[GW (G₀W₀@LDA)] InAlPSb (space group Pmm2), uniaxial [001] strain of -3%: computed Eg (direct) = 0.632 eV
[HSE03] InGaSe2, sheet, +3.2% uniaxial strain along a shortest lattice vector, other dimensions held: computed Eg (direct) = 1.807 eV
[TPSS] AlB5N6 (space group Amm2), at 4 GPa: computed Eg (direct) = 3.206 eV
[GW (G₀W₀@LDA)] YScAlN3 (space group P3m1), -2.4% uniaxial strain along [1-100]: computed Eg (direct) = 2.324 eV
[GW (G₀W₀@PBE)] YGa2AlN4 (space group Pm), under biaxial strain of +1.6% in the (001) plane: computed Eg (direct) = 2.775 eV
[LAK] BaSrHf2O6 (space group P4/mmm), under biaxial strain of +1.6% in the (110) plane: computed Eg (direct) = 4.542 eV
[HSE06 hybrid DFT] ordered Sb2S1.5Se1.5 (space group P21/m): computed Eg (direct) = 1.541 eV [experimental value: Sb2S1.5Se1.5 (alloy, Pnma): band gap = 1.33 eV (nanostructure, optical absorption)]
[GW (G₀W₀@PBE)] ordered GaTe0.5Se0.5 (space group P-3m1): computed Eg (direct) = 1.070 eV [experimental value: GaTe0.5Se0.5 (alloy, monoclinic, C2/m): band gap = 1.8 eV (nanostructure, photoluminescence)]